compound & space group & system & expt. & theory & remark & ionisation energy [eV] \\
\hline
In$_2$SnSe (indium tin selenide) & I$\bar{4}$2d, no. 122 & (110) surface plane & - & r²SCAN+rVV10 & - & 4.7 \\
ordered Mg$_{0.5}$Cd$_{0.5}$Te & I$\bar{4}$2d, no. 122 & (110) surface plane & - & r²SCAN+rVV10 & - & 5.8 \\
Zn$_2$NCl & Pna2$_1$, no. 33 & (100) surface plane & - & DFT-r2SCAN & - & 5.8 \\
RbTaTeO$_6$ & Imma, no. 74 & (011) surface plane & - & DFT-r2SCAN & - & 5.0 \\
Ac$_2$BiO$_2$ (actinium bismuth oxide) & Cmce, no. 64 & (312) surface plane & - & DFT-r2SCAN & - & 3.0 \\
TbGeSe3 & P21/c & (100) surface & - & r²SCAN+D4 & 4f levels left out & 4.9 \\
InNbO$_4$ (indium niobium oxide) & P2/c, no. 13 & (010) surface plane & - & DFT-r2SCAN & - & 7.3 \\
hexagonal WS$_2$ & - & (0001) surface plane & WS2 (R3m): ionisation energy = 5.74 eV (film, 1 layer) & DFT-r2SCAN & - & 5.6 \\
BaY2S4 & Pnma & (100) surface & - & r²SCAN+rVV10 & - & 4.8 \\
BaSO4 & Pnma & (001) surface & - & DFT-r2SCAN & - & 6.9 \\
CuHgZnAlTe$_4$ & Pc, no. 7 & (010) surface plane & - & r²SCAN+rVV10 & - & 5.1 \\
LaGeSe$_3$ & P2$_1$/c, no. 14 & (100) surface plane & - & r²SCAN+rVV10 & - & 5.3 \\
FrNb$_3$O$_6$ (francium niobium oxide) & R$\bar{3}$, no. 148 & (0001) surface plane & - & r²SCAN+rVV10 & - & 2.2 \\
NaLa2SbO6 & P21/c & (011) surface & - & r²SCAN+U & - & 4.5 \\
LiGa2Al3O8 & P4332 & (100) surface & - & DFT-r2SCAN & - & 6.0 \\
Al$_{12}$O$_{17}$ (aluminum oxide) & P6$_3$mc, no. 186 & (10$\bar{1}$0) surface plane & - & DFT-r2SCAN & - & 4.5 \\
Cu$_2$Hg$_2$CdBe$_3$Al$_2$Te$_{10}$ & C2, no. 5 & (10$\bar{1}$) surface plane & - & r²SCAN+rVV10 & - & 5.2 \\
Ca$_2$As$_7$I & P2$_1$3, no. 198 & (110) surface plane & - & DFT-r2SCAN & - & 4.9 \\
PdPS & Pbcn, no. 60 & (100) surface plane & - & r²SCAN+rVV10 & - & 5.9 \\
CsAuTe (cesium gold telluride) & R$\bar{3}$, no. 148 & (11$\bar{2}$0) surface plane & - & r²SCAN+rVV10 & - & 4.0 \\
Cd2HfO4 & P4122 & (110) surface & - & DFT-r2SCAN & - & 5.7 \\
tetragonal AgI & - & (001) surface plane & - & r²SCAN+rVV10 & - & 5.8 \\
BaLa$_2$MnO$_5$ (barium lanthanum manganese oxide) & I4/mcm, no. 140 & (111) surface plane & - & r²SCAN+U & - & 2.8 \\
BiGeTaO6 & P312 & (0001) surface & - & DFT-r2SCAN & - & 5.5 \\